At the r2SCAN+D4 level, In6As5N (P31m) (biaxially strained by -1% in the (10-10) plane) shows a theoretical energy gap of 0.00 eV.
According to hybrid DFT (HSE06), BiPb2Sr (P4/mmm) (biaxially strained by +0.8% in the (110) plane) has a theoretical energy gap of 0.00 eV.
At the DFT (PBEsol) level, VCsN2 (Fd-3m) shows a theoretical energy gap of 0.58 eV.
When unstrained RuO2 (P42/mnm) is measured, the band gap is 0 eV (a metal, no gap). At the hybrid DFT (HSE06) level, RuO2 (P42/mnm) (-2.25% biaxial strain in the (001) plane) shows a theoretical energy gap of 0.00 eV.
At the DD-RSH-CAM level, AsPO4 (Cmcm) shows a theoretical energy gap of 6.90 eV.
In experiments on unstrained Al5C3N (alloy, P63/mmc), the band gap is 2.2 eV. According to r2SCAN+D3(BJ)-ATM, Al5C3N (P63mc) (+1% uniaxial strain along [11-20], other dimensions held) has a theoretical energy gap of 1.07 eV.
At the hybrid DFT (HSE06) level, ilmenite NiTiO3 (R-3) (+1.5% uniaxial strain along [1-100]) (remark: not the ground state) shows a theoretical energy gap of 4.08 eV.
According to DD-r2SCANH, IBrCl2 (P-1) (under an applied pressure of 2 GPa) has a theoretical energy gap of 3.04 eV.
At the HSE06+D3(BJ) level, SnAl2Si3O11 (P1) shows a theoretical energy gap of 4.37 eV.
According to hybrid DFT (HSE06), ullmannite-type BiIrS has a theoretical energy gap of 1.39 eV.
Measurements on Mg0.25Zn0.75O (alloy, P63mc) find a band gap of 3.83 eV (film, optical absorption). At the DFT-LDA level, ordered Mg0.25Zn0.75O (I-42m) (uniaxially strained by +1% along [100]) shows a theoretical energy gap of 1.43 eV.
According to HISS, CaZn2P (Cm) has a theoretical energy gap of 0.00 eV.
According to hybrid DFT (HSE06), HgPb5S6 (P-3m1) has a theoretical energy gap of 0.98 eV.
At the DFT (r2SCAN) level, AlInTiY (P4mm) (remark: not the ground state) shows a theoretical energy gap of 0.00 eV.
According to DFT (r2SCAN), Pt6TiAl (P4/mmm) (at the lattice parameters of MgTiPt6) has a theoretical energy gap of 0.00 eV.
At the rSCAN level, Rh3Zn (P-6m2) shows a theoretical energy gap of 0.00 eV.
Experimentally, unstrained HfSiO4 (amorphous) has a band gap of 6.0 eV. At the r2SCAN+rVV10 level, HfSiO4 (P6_3mc) (at the lattice parameters of TiSiO4) shows a theoretical energy gap of 5.27 eV.
According to hybrid DFT (HSE06), Zn5Zr (Cmmm) has a theoretical energy gap of 0.00 eV.
At the hybrid DFT (HSE06) level, In2GaAlO6 (P-6m2) shows a theoretical energy gap of 3.52 eV.
According to rev-vdW-DF2, LuLaS3 (Cmcm) has a theoretical energy gap of 0.58 eV.
According to TPSS, SnInPt10 (C2/m) has a theoretical energy gap of 0.00 eV.
At the r2SCAN+SOC level, In6P4SbAs (Cm) (biaxially strained by -1.5% in the (010) plane) shows a theoretical energy gap of 0.21 eV.
At the hybrid DFT (HSE06) level, V5Ni (P2/m) (+0.5% biaxial strain in the (001) plane) shows a theoretical energy gap of 0.00 eV.
According to hybrid DFT (HSE06), Ca3S2Te (P-3m1) (biaxially strained by -2.25% in the (0001) plane) has a theoretical energy gap of 1.78 eV.